Calculated properties

[CHGNet 0.3.0 (machine-learned potential)] cubic FeLaO₃ [Pm3̄m, no. 221]: volume = 12.4 Å³/atom [measured: FeLaO3 (Pnma): volume = 12.14 Å³/atom (275 K, diffraction)]
[r2SCAN+D3(BJ)] MoS₃SeTi [P3m1, no. 156], uniaxial strain ∥ [112̄0]: +0.75%: mean transverse strain = -0.175 %
[r2SCAN+SOC] CdHg₃Se₂Te₂ [R3m, no. 160]: formation energy = -0.35 eV/atom
[DFT-PBEsol] C₂La₂SiSnY₄ [I4/mmm, no. 139]: bulk modulus = 80 GPa
[PBEsol+DMFT] Rh3Al5 [Cmm2]: largest lasting moment of a d shell in the paramagnet = 0.037 μB, largest instantaneous moment of a d shell = 1.127 μB, mass enhancement of the quasiparticles = 1.055
[DFT-HSE06] Ga₃In₂Bi₅ intermetallic [I4̄m2, no. 119], +1.6% (100) biaxial strain: volume = 35.3 Å³/atom
[SevenNet-l3i5 (machine-learned potential)] calcium cadmium oxide (CaCd₇O₈) [P3m1, no. 156]: formation energy = -1.24 eV/atom
[PBEsol+DMFT] chromium nitride (Cr₃N) [P6̄m2, no. 187]: largest lasting moment of a d shell in the paramagnet = 0.707 μB, largest instantaneous moment of a d shell = 2.210 μB, mass enhancement of the quasiparticles = 1.585
[r2SCAN+rVV10] lanthanum iron antimonide (La₃FeSb) [P4mm, no. 99]: density of states within about 0.2 eV of the Fermi level = 0.778 states/eV per atom
[MGGAC] beta-Y2Si2O7 [C2/m], +2% biaxial strain in the (001) plane: theoretical band gap = 5.45 eV
[DFT-r2SCAN] tin iron germanide (SnFe₃Ge₂) [P6/mmm, no. 191], -1.5% strain along [112̄0], no Poisson relaxation: magnetic moment = 1.08 μB/atom
[HSE12s] calcium palladium fluoride (CaPdF₆) [Fm3̄m, no. 225]: volume = 17.6 Å³/atom [measured: CaPdF6 (R-3): volume = 14.18 Å³/atom (diffraction)]
[PET-OMat-S (machine-learned potential)] CN₄Nb₄Ti [P6̄m2, no. 187]: formation energy = -1.05 eV/atom
[sX-LDA] Hf2RuCu [Fm-3m]: density of states within about 0.2 eV of the Fermi level = 0.539 states/eV per atom, mean Fermi velocity = 4.203 10⁵ m/s
[DFT-PBEsol] vanadium nickel arsenide (VNiAs) [P6̄2m, no. 189]: elastic constant C44 = 96.58 GPa, Poisson's ratio (Hill average) = 0.319, longitudinal speed of sound in a polycrystal = 6.195 km/s, transverse speed of sound in a polycrystal = 3.191 km/s, elastic Debye temperature = 457.5 K
[DFT (LDA)] IrCuAl₂ intermetallic [P4/mmm, no. 123]: density of states within about 0.2 eV of the Fermi level = 0.265 states/eV per atom, mean Fermi velocity = 7.050 10⁵ m/s, shear modulus (Hill average) = 84.71 GPa, Young's modulus (Hill average) = 221.5 GPa, Poisson's ratio (Hill average) = 0.307, longitudinal speed of sound in a polycrystal = 5.513 km/s